| Crystal | Symmetry | Case | Functional | Remark | Result | experiment |
|---|---|---|---|---|---|---|
| ordered Sn$_{0.8}$Ge$_{0.2}$Se(100) surface | I4, no. 79 | 13.9 Å thick film | LDA | doubtful: it includes the strain energy of another functional's geometry | surface energy σ 0.38 J/m² | - |
| Ba$_{4}$PbAt$_{4}$ | - | (001) slab, with a thickness of about 11 Å, orientation given in the ordered crystal's own axes | PBEsol | - | ionisation energy 3.23 eV | - |
| BaZrN2 | - | (100) film, about 10 Å thick, with Pb for the outermost Ba | PBEsol | - | ⟨d$_{NN}$⟩ 2.167 Å; separation of the outermost nuclei along the surface normal 8.039 Å; distance from a substituted site to the nearest host atom in the film 2.222 Å | - |
| WAlO4 | C2/m | Rh substituting for Al, 1 in 6 | MS1 | doubtful: it includes the strain energy of another functional's geometry | substitution energy 5.68 eV | - |
| Ba2SnTe3 | P-3m1 | (11-20) surface, 4.8 Å film | HISS+SOC | - | electron affinity (EA) 2.14 eV | - |
| Ti$_{4}$Nb$_{3}$Pt$_{2}$(10$\bar{1}$0) surface | P$\bar{3}$m1, no. 164 | 7.7 Å thick film | r2SCAN | - | surface energy σ 2.52 J/m² | - |
| V3B2 | P4/mbm | - | PBEsol | - | atomic volume 9.6 Å³/atom | volume = 10.02 Å³/atom (diffraction) |
| Sc$_{2}$VO$_{5}$ | I$\bar{4}$, no. 82 | Ga substituting for vanadium (4-fold site), 1 out of 5 | r2SCAN | - | calculated max. energy gap near E$_{F}$ 1.624 eV; calculated HOMO-LUMO energy gap ΔE$_{HL}$ 0.000 eV | - |
| V5B2P | I4/mcm | - | r2SCAN | - | density of states within about 0.4 eV of the Fermi energy 0.333 states/eV per atom | - |
| alpha-quartz GeO$_{2}$ | - | Mo substituting for Ge, 1 out of 9 | HSE06 | - | calculated max. energy gap near E$_{F}$ 3.173 eV; calculated HOMO-LUMO energy gap ΔE$_{HL}$ 2.141 eV; total magnetic moment per cell 2 Bohr magnetons | undoped GeO2 (hexagonal, quartz type, P3121): band gap = 6.6 eV |
| Ba3MgGe2 | Ibam | (010) surface, 7.7 Å film | r2SCAN | - | electron affinity (EA) 1.63 eV | - |
| ordered Mg$_{0.5}$Hg$_{0.5}$I | - | (11$\bar{2}$0) slab, roughly 8 angstroms thick, using the ordered phase's crystallographic axes, outermost iodine atoms replaced by chlorine | LDA | - | ionisation energy 5.31 eV | - |
| MnSb$_{2}$S$_{4}$ | P$\bar{1}$, no. 2 | N substituting for S (site 2 of 4), 1 out of 16 | r²SCAN+rVV10 | not the ground state; doubtful: the cells may differ in a second way, such as a distortion that only some of them made, so their differences needn't come from the stated change | relative change in mean atomic volume -3.360 % | - |
| Pd$_{3}$S$_{8}$ | R$\bar{3}$, no. 148 | P substituting for S (4-fold site), 1 out of 24 | PBEsol | - | density of states within about 0.4 eV of the Fermi energy 0.487 states/eV per atom | - |
| Zr2MoAu | P4/mmm | (110) surface, 4.8 Å film | SCAN+rVV10 | - | WF 4.05 eV | - |
| Cl$_{6}$Cs$_{2}$Ru(110) slab | Fm$\bar{3}$m | film thickness 7.2 Å | r²SCAN+D3(BJ) | - | largest atomic spin magnetic moment 1.450 Bohr magnetons | - |
| Mg$_{6}$InBi$_{5}$(010) surface | P$\bar{1}$, no. 2 | 6.5 Å thick film | HSE06 | - | calculated band gap E$_{g}$ 0.00 eV | - |
| HfW2MoSi7As | Amm2 | close pair | r2SCAN | - | a 6.525 Å; b 6.524 Å; lattice parameter c 16.00 Å; minimum As–As separation 2.729 Å | - |
| MoOBr4 | I4 | neutral O vacancy, 30-atom cell | RS-DDH | - | calculated max. energy gap near E$_{F}$ 0.640 eV; calculated HOMO-LUMO energy gap ΔE$_{HL}$ 0.000 eV; total magnetic moment per cell 2 Bohr magnetons; largest atomic spin magnetic moment 0.732 Bohr magnetons | - |
| Mn2AlB2 | P4/mbm | Re substituting for Mn, 1 in 12 | PBEsol | - | a 5.580 Å; lattice parameter c 2.826 Å; average bond length at the dopant site (6 nearest neighbors) 2.231 Å; relative change in mean atomic volume 2.043 % | - |
| ZnSnO$_{3}$ | Pnc2, no. 30 | neutral O-site vacancy (site 2 of 4), 40 atoms/cell | LDA | - | calculated max. energy gap near E$_{F}$ 1.443 eV; calculated HOMO-LUMO energy gap ΔE$_{HL}$ 1.443 eV | ZnSnO3 (phase not stated): band gap = 3.5 eV (1e+20 carriers per cm³) |
| Cs$_{2}$CuAgCrTe$_{4}$ | Cm, no. 8 | - | HSE12s | - | calculated band gap E$_{g}$ 0.00 eV | - |
| YScSn | P4/nmm | neutral Sn-on-Sc antisite, 24-atom cell | r2SCAN | - | average outward movement of the atoms coordinating the defect site 0.008 Å; largest atomic shift in the host crystal 0.154 Å | - |
| MgHg2Te3 | Imm2 | (100) surface, 9.2 Å film | LAK | doubtful: it includes the strain energy of another functional's geometry | surface energy σ 0.22 J/m² | - |
| PtCoO$_{2}$ | R$\bar{3}$m, no. 166 | - | HSE06 | - | density of states within about 0.4 eV of the Fermi energy 0.066 states/eV per atom | - |
| gamma TiAl | - | - | TM | - | density of states within about 0.4 eV of the Fermi energy 0.874 states/eV per atom | - |
| Ti$_{5}$TaSb$_{2}$ | P$\bar{4}$m2, no. 115 | neutral Sb-site vacancy, 32 atoms/cell | r²SCAN+SOC | - | density of states within about 0.4 eV of the Fermi energy 1.132 states/eV per atom | - |
| Ti$_{3}$Mo$_{2}$Si$_{3}$C$_{8}$ | P3m1, no. 156 | Al substituting for Si (site 1 of 3), 8.33% Al doping | rev-vdW-DF2 | - | density of states within about 0.4 eV of the Fermi energy 0.352 states/eV per atom | - |
| ordered MoSe$_{0.5}$S$_{1.5}$ | Pm, no. 6 | nanosheet, 2-layer | HSE06+D3 | - | calculated min. direct gap 1.874 eV | - |
| YNbSn | P4/nmm, no. 129 | - | MS1 | doubtful: it includes the strain energy of another functional's geometry | ΔH$_{f}$ -0.54 eV per atom | - |
| ordered Pb$_{2}$CdS$_{1.5}$Se$_{1.5}$(010) surface | C2/m, no. 12 | 12.4 Å thick film | HSE06 | doubtful: it includes the strain energy of another functional's geometry | surface energy σ 0.25 J/m² | - |
| LiMnPt$_{2}$Sn$_{2}$ | P$\bar{4}$m2, no. 115 | - | r2SCAN | - | density of states within about 0.4 eV of the Fermi energy 0.487 states/eV per atom; spin polarization near the Fermi level -12.41 %; G$_{Hill}$ 24.55 GPa; modulus of elasticity (Hill average) 68.04 GPa; largest atomic spin magnetic moment 4.177 Bohr magnetons; LiPtSn–MnPtSn mixing energy (F$\bar{4}$3m endmembers as reference) 3.348 meV/atom | - |